thortveitite-type Y$_2$Si$_2$O$_7$, (110) facet, 16.1 Å film / GLLB-SC / calculated lowest direct band-gap energy E$_{dir}$: 8.509 eV
AlScO$_3$ in R3c / r2SCAN0 / calculated lowest direct band-gap energy E$_{dir}$: 7.912 eV
ordered W$_{0.5}$Mo$_{0.5}$Te$_2$ in C2/m, free-standing 2D crystal, 2 layers / PBE0@PBE / calculated lowest direct band-gap energy E$_{dir}$: 2.137 eV
AlGaO$_3$ in R$\bar{3}$ / PBE0@PBE / calculated lowest direct band-gap energy E$_{dir}$: 6.331 eV; vs experiment: AlGaO3 (alloy, R-3c): band gap 6.45 eV (film, XPS energy-loss onset)